{"formula": "K2NiF4-type strontium orthostannate", "sg": "I4/mmm", "case": "ε_biax = -2% in the (001) plane", "xc": "HSE06@PBE", "theoretical minimum direct band gap [eV]": 5.079, "experimental value": "unstrained Sr2SnO4 (Cmce): optical gap 4.6 eV (roughly, at an unstated temperature, by optical absorption)"}
{"formula": "Mg3CdZn2O6", "sg": "Pm", "xc": "vdW-DF-cx", "remark": "doubtful", "harmonic average of the effective mass of holes over crystal directions [m_e]": 0.779}
{"formula": "C", "sg": "Fd-3m", "case": "+2% biaxial strain in the (001) plane", "xc": "GFN1-xTB (tight binding)", "remark": "without LO-TO splitting", "highest-frequency Γ mode without LO–TO splitting [cm^-1]": 1287, "experimental value": "unstrained C (diamond, Fd-3m): highest zone-centre phonon 1332 cm⁻¹ (single crystal, T2g, Raman)"}
{"formula": "CuSbF2Br2", "sg": "P4mm", "xc": "PBE+D3(BJ)", "calculated density [g cm⁻³]": 5.377, "average nearest-neighbor distance ⟨d_NN⟩ [Å]": 2.370, "lattice parameter along the a axis [Å]": 3.743, "cell length c [Å]": 8.447, "avg. 1NN shell distance (Br site) [Å]": 2.639}
{"formula": "Pb3ZrTi2O9", "sg": "Pmm2", "case": "+1% biaxial strain in the (010) plane", "xc": "PET-OMat-S (machine-learned potential)", "average volume per atom [Å3/atom]": 15}
{"formula": "Cd6ZnS7", "sg": "Cm", "case": "applied [100]–[010] shear of +3.38%", "xc": "PET-OMAD-S (machine-learned potential)", "strain-induced change in total energy [meV/atom]": 2.226, "shear stress τ [GPa]": 0.888}
{"formula": "TaWMoP3", "sg": "Amm2", "case": "-1.2% uniaxial strain along [100]", "xc": "PBE", "average volume per atom [Å3/atom]": 15}
{"formula": "CdHgBe3Se5", "sg": "Imm2", "case": "[100] axis strained uniaxially by +2.4%", "xc": "vdW-DF2", "theoretical minimum direct band gap [eV]": 1.343}
{"formula": "lithium scandate", "sg": "P41212", "xc": "PBEsol", "wavenumber of the lowest-lying optical phonon at the Brillouin zone centre (negative if imaginary) [cm^-1]": 81.08, "average electronic part of the relative permittivity": 3.466, "directionally averaged long-wavelength refractive index": 1.862, "linear birefringence (e-ray index minus o-ray index)": -0.068}
{"formula": "IrRu2Co", "sg": "P-6m2", "xc": "PBEsol", "remark": "doubtful", "magnetic moment per atom [Bohr magnetons per atom]": 0.3}
{"formula": "MgCdSn2O6", "sg": "R3", "case": "at 2.5 GPa", "xc": "LDA", "harmonic average of the effective mass of holes over crystal directions [m_e]": 2.051}
{"formula": "ScH2F", "sg": "P4/mmm", "xc": "HSE06", "theoretical E_g [eV]": 3.8}